First-principles data

## WNbCN [P-6m2], on the lattice of HfNbCN
WC results
calculated bandgap: 0.00 eV

## siderite (FeCO3) [R-3c, rhombohedral], FM state
PBEsol results
calculated bandgap: 0.00 eV

## Ge4SnSiN8 [R3m, rhombohedral], biaxial ε_∥ = +0.5%, (0001) plane
revPBE results
calculated bandgap: 1.24 eV

## ZnGePSb [Pmm2, orthorhombic], using the ZnSiPSb cell parameters
revPBE results
calculated bandgap: 0.00 eV

## TiTaMo6 [P4/mmm], +3% uniaxial strain along [100], other dimensions held
SCAN results
calculated bandgap: 0.00 eV

## Ge2CO6 [C2], +1.6% biaxial strain in the (001) plane
HSE06@PBE results
calculated bandgap: 5.64 eV

## SrCdZnAs2 [P3m1, trigonal], biaxial ε_∥ = +3%, (0001) plane
PBE results
calculated bandgap: 0.00 eV

## Al3Fe [Pm-3m], -3.6% biaxial strain in the (110) plane
PBEsol results
remark: doubtful
calculated bandgap: 0.00 eV

## 2H delafossite CuInO2
GW (G0W0@PBE) results
calculated bandgap: 1.29 eV

## Cs2SnICl5 [I4mm, tetragonal]
PBEsol results
calculated bandgap: 1.64 eV

## CdHgSSe [P3m1, trigonal], uniaxial [0001] strain of +1.6%, laterally clamped
HSE06 results
calculated bandgap: 0.47 eV

## ordered MnGa0.6Al0.4 [C2/m, monoclinic], FM state
PBEsol results
calculated bandgap: 0.00 eV

## rutile MgF2 [P42/mnm]
GW (G0W0@PBE) results
calculated bandgap: 11.12 eV
expt.: optical gap = 11.8 eV (single crystal, approximate one-photon absorption edge)

## Hf3V2 [P3m1, trigonal], using the Hf3Ta2 cell parameters
PBEsol results
calculated bandgap: 0.00 eV

## ordered SnS1.25Se0.75 [Cm, monoclinic], biaxial ε_∥ = -1%, (001) plane
PBE results
calculated bandgap: 0.56 eV
expt.: unstrained SnS1.25Se0.75 (alloy, P-3m1): optical gap = 1.71 eV (300 K, piezoreflectance)

## TaZrC2 [R-3m, rhombohedral]
PBEsol results
calculated bandgap: 0.00 eV

## Fe2PbGeI2, sheet, on the lattice of Al2PbGeI2
PBEsol results
calculated bandgap: 0.00 eV

## Ta2WN3 [P-6, hexagonal]
SCAN results
calculated bandgap: 0.00 eV

## ordered Sn0.5Ge0.5 [P63mc, hexagonal]
WC results
calculated bandgap: 0.00 eV

## SbVTe4, nanosheet
HSE06 results
calculated bandgap: 0.00 eV

## Si3As3N [P63/m, hexagonal], biaxial ε_∥ = -1.5%, (0001) plane
HSE06@PBE results
calculated bandgap: 0.70 eV

## CdHgSeTe [P3m1], -1.5% uniaxial strain along [0001]
HSE06 results
calculated bandgap: 0.30 eV

## BaAu5 [P6/mmm, hexagonal]
vdW-DF2 results
calculated bandgap: 0.00 eV
expt.: band gap = 0 eV (a metal, no gap)

## ordered Na0.25Li0.75H [Pmmm, orthorhombic]
r²SCAN results
calculated bandgap: 3.95 eV